| Formula | Symmetry | System | Functional | Result | measured |
|---|---|---|---|---|---|
| ordered In0.4Al0.6As | R3m, No. 160 | +2% isotropic strain within the (0001) plane | PBE | mh* (harmonic average over directions) 0.150 m₀ | - |
| Ni2AgInSb | P3m1, No. 156 | - | WC | formation energy per atom -0.06 eV per atom | - |
| MnNbP2 | P-3m1, No. 164 | - | PW91 | calculated energy band gap 0.00 eV | - |
| InAlO3 | R32, No. 155 | +0.5% isotropic strain within the (0001) plane | r2SCAN | electron effective mass m* 0.29 m₀ | - |
| Rb3CsCl3I | Pm-3m, No. 221 | - | LDA | electron effective mass m* 0.37 m₀ | - |
| Al4Te2SeS | P3m1, No. 156 | -3% isotropic strain within the (0001) plane | GW (G₀W₀@PBEsol) | calculated minimum direct band gap 2.218 eV | - |
| MgCdCr4Se8 | F-43m, No. 216 | magnetic ordering: ferromagnetic | PBEsol | length of lattice vector a 10.64 Å; mass density 5.381 g/cm3; mean NN distance 2.523 Å | - |
| orthorhombic perovskite MgGeO3 | - | - | mBJ | mh* (harmonic average over directions) 1.624 m₀ | - |
| LuMn6Sn4Ge2 | P6/mmm | - | PBE | mass density 8.780 g/cm3; mean NN distance 2.639 Å; length of lattice vector a 5.327 Å; c-axis length 8.655 Å; average Lu-site bond length (20 nearest neighbors) 3.215 Å | - |
| WTiCN | P-3m1 | +1.5% biaxial strain in the (0001) plane | r2SCAN | calculated energy band gap 0.00 eV | - |
| Ba | Im-3m | - | r2SCAN | C44 9.34 GPa; Poisson's ratio νH in the Hill approximation 0.206; longitudinal acoustic velocity (polycrystalline average) 2.173 km/s; vt (polycrystal) 1.321 km/s; elastic Debye temperature θD 108.2 K | C44 9.5 GPa (300 K, inelastic neutron scattering), Poisson's ratio 0.28 (A2, 298 K), longitudinal speed of sound 2080 m/s, or 2.08 km/s (bcc, 293 K), transverse speed of sound 1160 m/s (295 K), Debye temperature 110.15 K |
| CuInSn2P4 | I-4, No. 82 | - | PBE | calculated energy band gap 0.00 eV | - |
| cubic perovskite SrCoO3 | Pm-3m | spins alternating (111) planes | AM05 | largest local magnetic moment (spin contribution) 1.733 μB | SrCoO3 (cubic perovskite, Pm-3m): ordered moment 2.1 μB (polycrystal, for Co, electrochemical synthesis) |
| MgCN2 | R-3m, No. 166 | - | PBEsol | cell volume per atom 10.8 Å³ per atom | - |
| 21R-SiC | R3m | +1.6% biaxial strain in the (0001) plane, other dimensions held | GFN1-xTB (tight binding) | calculated minimum direct band gap 2.962 eV | unstrained SiC (cubic, F-43m): smallest direct gap 6.0 eV (300 K) |
| Li3Ag3Sn2 | Pmm2, No. 25 | +1% isotropic strain within the (001) plane | PBEsol | cell volume per atom 17.5 Å³ per atom | - |